DFT results

Formula	Symmetry	Case	Method	Remark	Result	lab value
TaZrCrMo₃	R3m	-	r2SCAN+rVV10	-	enthalpy of formation 0.01 eV atom⁻¹	-
Ti₂Nb₂Ru	I4/mmm	-	r2SCAN	without LO-TO splitting	maximum zone-center phonon frequency (no LO-TO splitting) 315 cm⁻¹	-
Li₂CaMgBr₄Cl₂	P1	-2% uniaxial strain along [010]	M11	-	calculated minimum direct band gap 10.75 eV	-
Li₂ZnSnSe₂Te₂	C2	on the lattice of Li2CdSnSe2Te2	r2SCAN	doubtful	low-frequency dielectric constant 10.0	-
CsMgBeCl₅	P1	-	r2SCAN	-	mean atomic volume 28.7 A^3/atom	-
MgZnCdSe₂Te	P1	-	PBEsol	doubtful	orientationally averaged electronic relative permittivity εr,∞ 6.937; n∞ (orientational average) 2.634	-
BaAsO3	Fm-3m	-	SevenNet-l3i5 (machine-learned potential)	-	incompressibility 119 GPa	-
3R-silver aluminum oxide	-	+4.5% shear strain between [0001] and [11-20]	PBEsol	-	lowest optical-branch frequency at the BZ center (negative for an imaginary mode) 98.56 cm⁻¹; orientationally averaged electronic relative permittivity εr,∞ 6.005; n∞ (orientational average) 2.451	-
AsSCl	P21/m	-	DD-RSH-CAM	-	calculated bandgap energy 2.08 eV	-
CuGePS	R3m	-	r2SCAN	without LO-TO splitting	maximum zone-center phonon frequency (no LO-TO splitting) 408 cm⁻¹	-
ruthenium(VIII) oxide	C2/c	at 6 GPa	MACE-MPA-0+D3(BJ) (machine-learned potential)	-	lowest optical-branch frequency at the BZ center (negative for an imaginary mode) 71.33 cm⁻¹	-
TiVC₂	P4/mmm	-	PBEsol	-	DOS within ~0.4 eV of EF 0.411 states/eV per atom; Hill-averaged shear modulus GH 210.0 GPa; Hill-averaged Young's modulus 509.1 GPa; maximum phonon frequency at Γ (simulation cell) 696.5 cm⁻¹; enthalpy of mixing ΔH_mix from the Fm3̄m end members TiC and VC 11.48 meV/atom; ν_VRH 0.212	-
Sn2PbSi	C2	on the lattice of Sn2GeSi	MS0	-	DOS within ~0.2 eV of EF 0.019 states/eV per atom	-
MnP-type palladium monosilicide	Pnma	-3.6% uniaxial strain along [001], other dimensions held	PBEsol	without LO-TO splitting	maximum zone-center phonon frequency (no LO-TO splitting) 402 cm⁻¹	-
strontium indate	Pnma	+1.2% uniaxial strain along [001]	HSE06	-	calculated minimum direct band gap 3.533 eV	unstrained SrIn2O4 (orthorhombic, Pnma): band gap = 3.67 eV (powder, diffuse reflectance)
CaCu4P2	R-3m	on the lattice of CaCu4As2	HSE06	-	DOS within ~0.2 eV of EF 0.062 states/eV per atom	-